Computed values

Na4CuO3 (Cc), start: r²SCAN | DFT (r2SCAN) | Eg (r2SCAN starting point of G0W0) 1.02 eV
In3O6V (R-3) | r2SCAN+U | density 6.58 g/cm³ | decomposition energy (negative if stable) 31 meV per atom
Mg2CdZnSe4 (I-42m) | HSE06 hybrid DFT | calculated E_gap 2.67 eV
AcAlO3 (Pm-3m) | r2SCAN, of the electrons alone, at long wavelengths | optical anisotropy Δn 0.000 | refr. index 2.034
AuGdTe2 (C2/m) | r2SCAN meta-GGA | bulk modulus K 34 GPa
CuGaMg2Te4 (I-42m) | perturbation theory (r2SCAN) | electronic contribution to the dielectric constant as entered in AMSET 7.5
LiO10V4 (P1) | r2SCAN+U | bulk modulus K 31 GPa
cubic BAs (F-43m) | Boltzmann equation in r2SCAN | r2SCAN BTE coherent share of κ_lat at room temperature 0.04 % | κL anisotropy (max/min) at room temperature from the r²SCAN phonon BTE 1.00 | smallest principal value of the lattice thermal conductivity tensor at room temperature from the Boltzmann transport equation with r²SCAN 1412.33 W/m·K | mean ratio of phonon line width to phonon frequency at room temperature (DFT-BTE, r2SCAN) 0.03 % | average lattice thermal conductivity at room temperature from the Boltzmann transport equation with r2SCAN 1412.33 W/m·K | direction-averaged κL (r2SCAN, 300 K, 20 nm grains) 24.5 W/m·K; vs expt.: thermal conductivity = 1320 W/(m K) (295 K)
C2MgO4 (P2_1/c) | r2SCAN meta-GGA | atomic volume 10.1 A^3/atom
Ca6O8Sn (Fm-3m) | r2SCAN meta-GGA | density 3.75 g/cm³ | decomposition energy (negative if stable) 14 meV per atom | cohesive energy per atom 5.53 eV atom⁻¹
CaHf3N4 (R-3m) | r2SCAN meta-GGA | density 10.72 g/cm³ | decomposition energy (negative if stable) 12 meV per atom | cohesive energy per atom 6.90 eV atom⁻¹ | Fermi-level density of states 0.19 per eV per atom
BaBi2Ga (I4/mmm) | r2SCAN+rVV10 | density 7.93 g/cm³ | decomposition energy (negative if stable) 78 meV per atom | cohesive energy per atom 3.15 eV atom⁻¹ | Fermi-level density of states 0.31 per eV per atom
Ba3P14 (P21/c) | r2SCAN's bands fitted to HSE06's (with spin-orbit coupling) | band gap used in the calculation (HSE06 with spin-orbit coupling) 2.44 eV
Bi2IrMg6 (P-62m) | r2SCAN meta-GGA | atomic volume 22.9 A^3/atom
AsSb2Te (R-3m) | r2SCAN+rVV10 | magnetic moment 0.00 Bohr magnetons per atom
BaMg6Zn2 (P4/mmm) | vdW-DF-cx | atomic volume 24.4 A^3/atom
S4SiZn2 (I-42m) | Meep, on r2SCAN with the gap of HSE06 | 193 nm extinction ratio as a wire-grid polarizer 33.3 dB | wire-grid polarizer transmittance at 193 nm 19 %
Zr6In2N (Fm-3m) | r2SCAN, from the optical spectrum | Drude plasma frequency 1.97 eV
TiSn2O4 (P42/mbc) | G0W0 from r2SCAN | calculated difference between the direct and fundamental G0W0 band gaps without excitonic effects 0.04 eV
ClO8PPr4 (Pmn2_1) | HSE06 hybrid DFT (remark: 4f levels left out) | calculated E_gap 6.09 eV
B2Ca2MgO6 (C2/m) | HSE06 hybrid DFT | calculated E_gap 6.26 eV
ClLiO3S (C2/m) | r2SCANh, of the electrons alone, at long wavelengths | optical anisotropy Δn 0.093 | refr. index 1.464
defect chalcopyrite CdGa2Se4 (I-4) | r2SCAN+rVV10 | bulk modulus K 41 GPa; vs expt.: bulk modulus = 42 GPa (defect chalcopyrite, high-pressure X-ray diffraction)
MAX-phase GaNTi2 | linear response in r2SCAN | electron-phonon coupling constant λ 0.30